{"compound": "HfZrRh2Pd2Ag2", "space_group": "Pmmm, no. 47", "system": "superlattice period 1 + 1", "method": "SCAN", "density of states within about 0.4 eV of the Fermi level [states/eV per atom]": 0.265}
{"compound": "CeGdNiZn3", "space_group": "Pmm2, no. 25", "system": "superlattice period 1 + 1", "method": "PET-OMat-S (machine-learned potential)", "volume [Å³ per atom]": 20.1}
{"compound": "PdAu", "space_group": "P-3m1, no. 164", "system": "superlattice period 3 + 3", "method": "DFT-PBEsol", "density of states within about 0.4 eV of the Fermi level [states/eV per atom]": 0.802}
{"compound": "NbWC2", "space_group": "Pmm2, no. 25", "system": "superlattice period 1 + 1", "method": "AM05", "density of states within about 0.4 eV of the Fermi level [states/eV per atom]": 0.581}
{"compound": "BaCaO4", "space_group": "Cmmm, no. 65", "system": "superlattice period 1 + 1", "method": "hybrid DFT (HSE06)", "energy of formation [eV per atom]": -1.85}
{"compound": "VNiGe", "space_group": "P-6m2, no. 187", "method": "LAK", "remark": "doubtful: it includes the strain energy of another functional's geometry", "energy of formation [eV per atom]": -0.17}
{"compound": "Nb5RuSiGe", "space_group": "Pmm2, no. 25", "system": "superlattice period 1 + 1", "method": "DFT (r2SCAN)", "energy of formation [eV per atom]": -0.46}
{"compound": "Ba2GaNbO6", "space_group": "Fm-3m, no. 225", "method": "hybrid DFT (HSE06)", "remark": "doubtful", "hole mass (harmonic mean over directions) [m_e]": 1.304}
{"compound": "Ca2LaScCu2Se6", "space_group": "Pm, no. 6", "system": "superlattice period 1 + 1", "method": "PET-OMat-S (machine-learned potential)", "shear modulus (Hill average) [GPa]": 20.86, "Young's modulus (Hill average) [GPa]": 54.71, "highest zone-centre vibration of the computed cell [cm⁻¹]": 232.8, "Poisson's ratio (Hill average)": 0.311, "longitudinal speed of sound in a polycrystal [km/s]": 3.934, "transverse speed of sound in a polycrystal [km/s]": 2.060}
{"compound": "Hf4GaSn", "space_group": "P4/mcc, no. 124", "system": "superlattice period 1 + 1", "method": "DFT-PBEsol", "reflectance at 589 nm [%]": 42.30, "refractive index at 589 nm": 3.446, "extinction coefficient at 193 nm": 2.679}
{"compound": "AgInTe2", "space_group": "Pmn21, no. 31", "method": "DFT (r2SCAN)", "volume [Å³ per atom]": 34.4, "expt.": "AgInTe2 (I-42d): volume 33.02 Å³/atom (diffraction)"}
{"compound": "Hf2Zr2C3S", "space_group": "Cmm2", "system": "2 + 2 superlattice", "method": "DFT (r2SCAN)", "density of states within about 0.4 eV of the Fermi level [states/eV per atom]": 0.235}